At the RPBE on rescaled r²SCAN geometries level, the Br–vacancy complex in Ru (P63/mmc) (Br neighboring 12 Ru, incl. vacancy formation, μ_Br from Br2(g)) (remark: not checked against measurements) shows a dissolution energy neglecting zero-point vibrations of 4.13 eV and an E_sol incl. r2SCAN ZPE of 4.14 eV.
According to r²SCAN with semicore states, an O atom (bonded to 1 In and 2 Ga at 1.83 to 2.17 Å) in amorphous 2:2:1 indium-gallium-zinc oxide (undefected host, quenched structure no. 6) (remark: such values missed their lab check; a learned potential made the glass) has a C_Q(¹⁷O) of 4.82 MHz.
According to one-shot HSE06 on r²SCAN+rVV10 orbitals and geometries, a free-standing (001) film of 6 cation layers cut from monoclinic (P21/c) HfO2 (with 3 H2O taken up on each face per 26 Å² cell) (remark: not checked against measurements; some molecules are loosely bound and turn easily; sensitive to the arrangement of H; the k-mesh can miss a band edge) has an E_vac − E_CBM(bulk) averaged over both faces of 1.99 eV.
At the r²SCAN+rVV10//rev-vdW-DF2 level, CH3C(CH2)CH3 adsorbed on Si-terminated tetragonal MoSi2(112) (remark: the same calculation in rev-vdW-DF2 missed its lab check on binding energies) shows an adsorption Gibbs free energy ΔG_ads(T, p) at T = 200 °C and p = 10 Pa, harmonic approximation of 0.03 eV, an adsorption Gibbs free energy ΔG_ads(T, p) at T = 300 °C and p = 10 Pa, harmonic approximation of 0.31 eV and an adsorption Gibbs free energy ΔG_ads(T, p) at T = 400 °C and p = 10 Pa, harmonic approximation of 0.59 eV.
At the LAK on r²SCAN geometries level, a Zn atom (bonded to 4 O at 1.93 to 2.07 Å) in amorphous In-Zn mixed oxide with a molar In-to-Zn ratio of 1:3 (undefected host, quenched structure no. 2) (remark: such values missed their lab check; a learned potential made the glass) shows a zinc-67 quadrupolar coupling C_Q of 22.5 MHz.
According to transition-state theory on rev-vdW-DF2//r²SCAN+rVV10 (no better than guessing on published processes), the initial uptake of tricarbonyl(trimethylenemethane)ruthenium after the inhibitor 3-hexyne (100 Pa; a layer with a one-molecule gap in each cell wherever it stays) on clean Ru(0001) vs. SiOCH modelled as methylated a-SiO2 with 2.8 Si-CH3/nm² and 1.4 OH/nm² (precursor partial pressure 10 Pa) (remark: this method missed its lab check on sticking probabilities; first steps on ideal surfaces, not a film's selectivity; one patch of a glass that a learned potential made; the limits are for a further step that takes 1 s or no time; the slab may have a lower form; this approach missed its lab check on selectivity; uptake on Ru(0001) is rough; uptake on SiOCH may be too low) has a lower limit of log_10[R_uptake(Ru(0001))/R_uptake(SiOCH)] at 250 °C of -3.8, a lower limit of log_10[R_uptake(Ru(0001))/R_uptake(SiOCH)] at 350 °C of -3.3, an upper limit of the log10 uptake-rate ratio Ru(0001)/SiOCH at 250 °C of -1.4 and an upper limit of the log10 uptake-rate ratio Ru(0001)/SiOCH at 350 °C of 0.9.
At the RPBE//r²SCAN+rVV10 level, the reaction Ru(EtCp)(dmpd) → Ru(dmpd)* + EtCp* (Ru(EtCp)(dmpd) = (2,4-dimethylpentadienyl)(ethylcyclopentadienyl)ruthenium) on bare W(110) (1.13 nm² cell) (remark: not checked against measurements) shows a reaction energy from the separated reactants to the adsorbed products, with the surface annealed of -1.31 eV.
According to r2SCAN meta-GGA, Cl on O's site next to a vacancy of O in α-Al2O3 (R-3c) (in its lowest form at each charge) (remark: the pair may not be bound; its two charges lie on unlike sites or axes; not checked against measurements) has an ε(2+/+) − Ev of 2.82 eV, a pressure coefficient of the (+2/+1) transition level relative to the valence band maximum of -20 meV/GPa and a rate of change with pressure of EC − ET for the (+2/+1) level of 69 meV/GPa.
At the r²SCAN ΔSCF on r²SCAN+rVV10 geometries level, a surface Ta atom (bonded to 5 N, and to C of the adsorbate; 0.5 Å below the adsorbate-free surface's top heavy atom) beside reacted CF4 (split into CF2 (on Ta) and 2 × F (on Ta)) on clean c-TaN(100) with a distorted structure (adsorbed at an areal density of 0.65/nm²) (remark: its lab check passed, but had no case like this; the thin slab distorts; the surface is metastable, as it has a lower form; the slab is probably too thin, so it may be 0.4 eV off; its calibration, in a metal, may not carry over; other products may be lower) shows a Ta 4f7/2 core-level binding energy relative to EF (calibrated against one experimental peak) of 23.45 eV.
At the r²SCAN (VASP) level, substitutional B on the Si site at the (111) extrinsic stacking fault in Si (Fd-3m) (charge state -1) (remark: not checked against measurements) shows a segregation energy at the site closest to the fault plane (negative = bound) of 0.014 eV and a ΔE_seg (most favorable site near the fault, negative = segregation favored) of 0.012 eV.
At the RPBE//r²SCAN+rVV10 level, the reaction HF(g) → HF(surface, split or whole) on F/NH-terminated β-Si3N4(0001) (6.0 F/nm², 6.0 NH/nm²) after adsorption of 4.0 HF/nm² (cell area 1.50 nm²) (remark: not checked against measurements; a rebuilt layer, which a real surface needn't reach) shows a mean differential reaction energy over the range from zero to this coverage of -0.68 eV and an avg. reaction energy, initial coverage 2.7 nm⁻², final coverage as stated of -0.80 eV.
At the r²SCAN+rVV10 level, one H2O molecule in densified SiO2 glass (remark: not checked against measurements; the glass is a bond-switching model) shows a median over 5 cells of the minimum solution energy (relative to the free gas, negative if bound) of -0.60 eV and an incorporation energy with zero-point correction at the most stable site (from the free gas, negative if exothermic, median over 5 cells) of -0.45 eV.
According to ωB97X-D3(BJ), the gas-phase reaction MoOCl4 + Si(NH2)(OSiH3)3 → Mo(OSi(OSiH3)3)(NH2)Cl4 (second reactant: a molecular model of an amino group on oxide; surface modeled: silicon oxynitride) has a charge on the molybdenum centre in the product by Hirshfeld partitioning of 0.81 e and a Si Hirshfeld charge (reaction site, product) of 0.62 e.
According to r2SCAN meta-GGA, interstitial H near the interface of SiO2 on the polar faces of GaN (5.0 Å into the GaN from interface 1, the Ga face, (0001), of GaN against SiO2, bonded to 1 N at charge +1, bonded to 3 Ga at charge -1) (remark: one site in one model; the same calculation in HSE06 missed its lab check) has an effective correlation energy U for defect charge q = 0 of -1.73 eV.
According to r2SCAN meta-GGA, an O atom (bonded to 2 In and 1 Zn; 3.63 Å from the defect) at an O vacancy holding one H (charge +1; as H on metal; the missing O was bonded to 2 In and 1 Zn; nearest metals Zn at 1.9 Å, In at 2.1 Å, In at 2.3 Å, Ga at 3.2 Å and Ga at 3.3 Å) in amorphous InGaZnO4 (cooled at 270 K/ps) (remark: such values missed their lab check; a learned potential made the glass) has a C_Q(¹⁷O) of 3.64 MHz and a η (EFG) of 0.37.
According to HSE06 hybrid DFT, an O vacancy with added H near the interface of amorphous Al2O3 on amorphous SiO2 (0.6 Å into the amorphous Al2O3 from interface 1) (remark: one site in one model; this method missed its lab check) has an isotropic Al-27 hyperfine coupling constant of the atom with the largest spin density, charge state 0 of 665.2 MHz.
According to transition-state theory on r²SCAN+rVV10, the reaction O-H* + Ru(tmm)(CO)3 → O-Ru(CO)3(tmm·H)* (Ru(tmm)(CO)3 = tricarbonyl(trimethylenemethane)ruthenium) at a full inhibitor layer of bis(dimethylamino)dimethylsilane (bound by SiMe2(NMe2)2 + H* → SiC4H12N* + C2H7N; 1.4 per nm²) on Cu2O(100) with a bridging OH density of 5.6 nm⁻², as a model of the native oxide on Cu (1.43 nm² surface unit cell, gas-phase pressure of 10 Pa) (remark: not checked against measurements; with estimated vibrations) has a log10 of the frequency factor for reaction of the adsorbed molecule in s⁻¹ at 250 °C of 12.9 and a base-10 logarithm of the unimolecular rate constant from the adsorbed state in s⁻¹ at 250 °C of 0.3.
According to r²SCAN+rVV10, a shorted FeCAP made of (001)-oriented Pca21 ZrO2 and (0001)-oriented, boron-terminated ZrB2 electrodes (8 cation planes thick, AlB2-type ZrB2 strained to fit the film, abrupt single-domain model, polarization counted from cubic fluorite, at the interface that the polarization points away from) (remark: not checked against measurements) has an interfacial density of contacts between film Zr and electrode Zr atoms of 1.3 per nm², a d_min(film Zr–electrode Zr) of 4.17 Å and a Zr–Zr distance averaged over contacts spanning the film–electrode interface of 4.17 Å.
According to r²SCAN+rVV10, free-standing monolayer 1H-MoS2 with a 21.8°, S-S-bonded 5-7 tilt boundary and one adsorbed Hf atom (remark: this method missed its lab check) has a maximum binding energy over all sites, relative to the free atom (positive = bound) of 8.54 eV, an energy at the most stable site relative to bulk Hf of -1.86 eV and an energy at the global minimum site vs. adatom on the pristine sheet of -5.74 eV.
At the scalar-relativistic PBE0 level, a two-atom system of uncharged V and Mn in free space (CM-frame energies, classical scattering off the repulsive wall of the lowest electronic state found) (remark: not checked against measurements) shows a cross section for momentum transfer at an energy of 100 eV of 2.74 Å², a cross section for momentum transfer at an energy of 300 eV of 1.75 Å², a cross section for momentum transfer at an energy of 1000 eV of 0.986 Å² and a cross section for momentum transfer at an energy of 3000 eV of 0.499 Å².
According to r2SCAN meta-GGA, substitutional P on the O site at the (10-10) IDB* in ZnO (P63mc) (charge state -1) (remark: not checked against measurements) has a segregation energy at the site closest to the fault plane (negative = bound) of 0.092 eV and a ΔE_seg (most favorable site near the fault, negative = segregation favored) of -0.038 eV.
According to r2SCAN meta-GGA, the 11 O atoms (those within 4 Å of the defect) at interstitial H (charge -1; as H on metal; nearest metals In at 1.9 Å, In at 1.9 Å, Zn at 3.5 Å, Zn at 3.5 Å and In at 3.6 Å) in amorphous 4:2:3 indium-gallium-zinc oxide (remark: not checked against measurements; a learned potential made the glass; usually not the lowest form at this charge; includes a lasting rearrangement of the glass; without the cell's charged background, about 0.2 eV higher per unit of positive charge) has a mean initial-state O 1s core-level shift (CLS) in binding energy vs. the same atoms without the defect of -0.09 eV.
At the r²SCAN+rVV10//rev-vdW-DF2 level, SiH3SiH2SiH2* → SiH3SiH2* + SiH2* on Si-terminated CoSi2(111) (remark: the same calculation in rev-vdW-DF2 missed its lab check; a pose with a barely broken bond is lower) shows an activation barrier relative to the adsorbed reactant of 0.15 eV.
According to B2GP-PLYP-D3(BJ)//ωB97X-D3(BJ), the gas-phase dissociative ionization e⁻ + Sn(NMe2) → Sn + NMe2⁺ + 2 e⁻ (remark: not checked against measurements; an atom's spin-orbit lowering may be too small; a ground state's spin is unsure; the ion is taken intact, though it has a lower isomer) has a thermochemical threshold at 0 K of 11.42 eV.
According to harmonic transition-state theory on optB88-vdW//rev-vdW-DF2, the reaction Si2H6* + Cl* → SiH3SiH2* + HCl* on Si-terminated MnP-type RhSi(011) (axes b < a < c) (remark: the same calculation in rev-vdW-DF2 missed its lab check on barriers; an adsorbate has partly split; further bonds break past the saddle) has a log10(k_rev/s⁻¹) at 300 °C, per site at unit coverages of 4.9.
At the PBE0-D3(BJ)//ωB97X-D3(BJ) level, the gas-phase dissociative ionization e⁻ + SnMe2I2 → SnMeI2 + CH3⁺ + 2 e⁻ (remark: not checked against measurements) shows a thermochemical threshold at 0 K of 12.67 eV.
At the r2SCAN meta-GGA level, Ti-doped polar orthorhombic HfO2 (Pca2₁) with Ti on 3.12% of cation sites (stress-free, one Hf31TiO64 SQS, monodomain, 1 = long axis, 3 = polarization direction with fluorite as the nonpolar reference) (remark: not checked against measurements) shows a piezoelectric tensor component e33 of -1.43 C/m², a piezoelectric tensor component e31 of -2.27 C/m², a piezoelectric tensor component e32 of -1.68 C/m², a piezoelectric tensor component e15 of -0.40 C/m² and a piezoelectric tensor component e24 of 0.62 C/m².
According to HSE06 + one-dimensional multiphonon theory, B on C's site in 4H-SiC (P63mc) (on the quasi-cubic site of C, net spin 1 μB at charge 0 and 0 μB at charge -1) (remark: from an extrapolated curve; near or past the s-wave limit, so it only shows fast capture; such values missed their lab check badly, and real capture can be far faster) has a direct nonradiative multiphonon hole capture cross section at T = 300 K, initial charge state -1 of 3.3e-13 cm², a direct nonradiative multiphonon hole capture cross section at T = 150 K, initial charge state -1 of 6.2e-13 cm², a direct nonradiative multiphonon hole capture cross section at T = 450 K, initial charge state -1 of 2.4e-13 cm², a nonradiative hole capture coefficient at 300 K, direct multiphonon emission, for a centre initially in charge state -1 of 3e-06 cm³/s and a local Arrhenius activation energy of the cross-section for capturing a hole at charge -1, near 300 K of -0.02 eV.
According to ωB97X-D3(BJ), gaseous SnH3(NH2) (name: amidotrihydridotin) has a net Hirshfeld charge on the Sn atom of 0.45 e, a lowest Hirshfeld charge q(H) of any H atom bonded only to the central Sn of -0.10 e, a maximum Hirshfeld charge q of an individual terminal H on the central Sn atom of -0.09 e and a total Hirshfeld charge of the coordinated NH2 group of -0.18 e.
At the HSE06 hybrid DFT level, In-doped wurtzite GaN with In on 50% of cation sites (unstressed, disorder represented by a single Ga24In24N48 quasirandom cell) (remark: not checked against measurements) shows a stiffened longitudinal acoustic velocity along c of 6.84 km s⁻¹.
According to DFT (PBEsol), tetragonal YC2 (I4/mmm) has an a-axis lattice constant of 3.624 Å and a unit cell dimension c of 6.150 Å. Measurements on it find a = 3.661, c = 6.173 Å.
According to LC-ωPBE-D3(BJ)/SMD//B3LYP-D4, Y silicate Y-O bond cleavage by HF (Y(OH)2(H2O)-OSi(OH)3 cluster, water as solvent) (3 additional explicit H₂O, etchant at 1 mol L⁻¹, path starting with binding of the new group at the metal center) (remark: this method missed its lab check; the change with temperature is unreliable; the metal has fewer neighbors than in many solids, so may react far more easily than its film; the metal may hold too few waters; ωB97M-V's barriers on metals are below measured ones; forms with a further bridge, which can be much lower, were left out) has a log10 of the per-bond transition state theory rate in s⁻¹ at 80 °C in 1 M etchant of 6.3.